Computed values

Q: What does B3LYP+SOC give for ZnGa2SiP4 (space group I-42m)?
A: The calculated minimum direct band gap is 2.829 eV.

Task: estimate the HSE06 result for CsLaSe2 (space group P-3m1).
Answer: calculated minimum direct band gap 3.353 eV

Task: estimate the HSE06 result for InAl4P4As (space group R3m) (-2% uniaxial strain along [1-100]).
Answer: calculated minimum direct band gap 2.744 eV

Q: What does HSE06 give for PbBiVO5 (space group P-1) (at 2.5 GPa)?
A: The calculated minimum direct band gap is 3.979 eV.

When unstrained NaF (Fm-3m) is measured, the band gap is 11.5 eV.
Q: What does HSE06 give for villiaumite (sodium fluoride) (-3% biaxial strain in the (111) plane)?
A: The calculated minimum direct band gap is 8.803 eV.

Experiment gives AlN (F-43m) a smallest direct gap of 5.93 eV (film, spectroscopic ellipsometry).
Task: estimate the GLLB-SC result for aluminum nitride (space group P4_2/mnm) (+2% biaxial strain in the (110) plane, other dimensions held).
Answer: calculated minimum direct band gap 5.823 eV

Task: estimate the DD-RSH-CAM result for Bi4Se3O4 (space group Amm2).
Answer: calculated minimum direct band gap 1.597 eV

Task: estimate the HSE06 result for ordered GeS0.5Te0.5 (space group Pmn2_1).
Answer: calculated minimum direct band gap 1.159 eV

Task: estimate the HSE06 result for dicopper tin trisulfide (space group Imm2) (remark: doubtful).
Answer: calculated minimum direct band gap 0.482 eV

Q: What does HSE06 give for SrCa4CdSe6 (space group C2/m) (-1.2% biaxial strain in the (010) plane)?
A: The calculated minimum direct band gap is 2.926 eV.

Q: What does r2SCAN give for Mg3ZnS2Te2 (space group Pmm2)?
A: The calculated minimum direct band gap is 2.320 eV.

Q: What does DD-r²SCANH give for Ra4SrO5 (space group I4/m)?
A: The calculated minimum direct band gap is 4.351 eV.